compound	symmetry	system	measured	functional	calculated bandgap [eV]
Ti5 W3	Cmmm, No. 65	-	-	HSEsol	0.0
Ba2 Cd1 Sr2 Zn1	Amm2, No. 38	-	-	AM05	0.0
LaIn2BiS4	P2/m	-	-	HSE	0.8
Ba4Cl3FAt4	I-42m	-	-	HSE06+D3	4.3
Hf1 Ta1	Fd-3m, No. 227	-	-	HSE	0.0
A15 Nb3Pt	-	-	band gap 0 eV (A15, a metal, no gap)	HSE	0.0
Li1 S4 Zr2	P2/m, No. 10	-	-	HSE	0.0
Pb5 S2 Se3	I4/mmm, No. 139	(001) plane strained biaxially by +1.5%	-	HSE	0.9
alpha-V2O5	Pmmn	+1% biaxial strain in the (001) plane, other dimensions held	unstrained V2O5 (orthorhombic, Pmmn): band gap 2.24 eV (semiconducting state, below transition temperature)	PBE0	4.1
BeHgZn3S3Te2	Cm	-	-	vdW-DF-cx	0.4
Au1 Cd1 Cu1 Si1 Te4	I-4, No. 82	-	-	HSE	0.9
tetragonal PdO	P42/mmc	+3% uniaxial strain along [001], other dimensions held	unstrained PdO (P42/mmc): band gap 1.0 eV	OFR2	0.0
Si1 Sn1	P-6m2, No. 187	under 3 GPa pressure	-	r²SCAN-L	0.4
Cd1 Sn1 Te4 Zn2	C2/m, No. 12	(010) plane strained biaxially by +3%	-	HSE	0.0
Ga3AlAsP3	Pm	-	-	r²SCAN	1.7
Ba1 Cu2 Ge1 S4	P3121, No. 152	(0001) plane strained biaxially by +0.8%	unstrained Ba1 Cu2 Ge1 S4 (P3121): band gap 2.47 eV (powder)	revPBE0	3.2